formula & symmetry & theory & calculated band gap [eV] & expt. \\
\hline
β-Cu2V2O7 & C2/c & r2SCAN+U+rVV10 & 2.09 & optical gap 1.91 eV (at 0.11 GPa, at room temperature, by optical absorption, on a single crystal) \\
NaSrSiTe3 & C2/m & r2SCAN meta-GGA & 2.28 & - \\
Sb2Te2S & R-3m & HSE06+D3 & 0.14 & - \\
orthorhombic perovskite SrHfO3 & Pnma & r2SCAN0 & 7.03 & SrHfO3 (Pnma): band gap 6.1 eV (film, spectroscopic ellipsometry) \\
CsW2O6 & Cmmm & r2SCAN meta-GGA & 0.00 & - \\
YRu2Sb & Fm-3m & r2SCAN+rVV10 & 0.00 & - \\
K2NiF4-type Ca2GeO4 & I4/mmm & HSE06 hybrid DFT & 5.09 & - \\
Pt2RhO6 & P42/mnm & r2SCAN meta-GGA & 0.00 & - \\